Calculated properties

| compound | space group | functional | volume per atom [Å3/atom] | experiment |
|---|---|---|---|---|
| ScTaCo<sub>2</sub>Bi<sub>2</sub> | Pmn2<sub>1</sub> | r²SCAN | 18.9 | - |
| YScGe2 | Pmc21 | r²SCAN | 21.0 | - |
| CeRh<sub>2</sub>As<sub>2</sub> | P4/nmm | r²SCAN | 18.2 | - |
| TiV5Mo4 | P4/mmm | r²SCAN | 14.5 | - |
| TiTeSe | C2/m | r²SCAN+rVV10 | 24.8 | - |
| Cs2KYAs2 | Ibam | r²SCAN+rVV10 | 38.2 | - |
| PtIn<sub>10</sub>Se<sub>10</sub> | Pbam | r²SCAN+rVV10 | 26.6 | - |
| Tl<sub>2</sub>PbHfCl<sub>8</sub> | P2/m | r²SCAN+rVV10 | 31.4 | - |
| CaPd<sub>4</sub>In<sub>6</sub> | P-6m2 | r²SCAN | 20.8 | - |
| Sc<sub>2</sub>GaS<sub>4</sub> | Fd-3m | r²SCAN | 20.5 | - |
| CsBaScBr6 | P-31c | r²SCAN+rVV10 | 41.0 | - |
| RbPF<sub>6</sub> | R-3m | r²SCAN | 14.8 | - |
| SrHg<sub>2</sub>O<sub>2</sub>Cl<sub>2</sub> | P2<sub>1</sub>/c | r²SCAN | 20.6 | - |
| La<sub>3</sub>YMg | C2/m | r²SCAN | 34.5 | - |
| K3Ce2ErS6 | C2/m | r²SCAN+rVV10 | 26.9 | - |
| CsGa<sub>3</sub>I<sub>8</sub> | C2/m | r²SCAN+rVV10 | 45.2 | - |
| RbCrO<sub>3</sub>Cl | P2<sub>1</sub>/c | r²SCAN | 20.4 | volume 20.33 Å³/atom (diffraction) |
| V<sub>3</sub>Cr<sub>3</sub>As<sub>2</sub> | R32 | r²SCAN | 12.4 | - |
| BaCaMnTe<sub>3</sub> | Pnma | r²SCAN+rVV10 | 33.4 | - |
| Co<sub>4</sub>Pd<sub>3</sub> | I4/mmm | r²SCAN | 12.7 | - |
| La<sub>2</sub>CoIrN | P4/mmm | r²SCAN | 19.4 | - |
| RuPt<sub>2</sub> | Immm | r²SCAN | 14.8 | - |
| La3YMg4 | P4/mmm | r²SCAN | 30.5 | - |
| Ca<sub>3</sub>GeO<sub>4</sub>Cl<sub>2</sub> | Pnma | r²SCAN | 17.2 | volume 17.28 Å³/atom (295 K, diffraction) |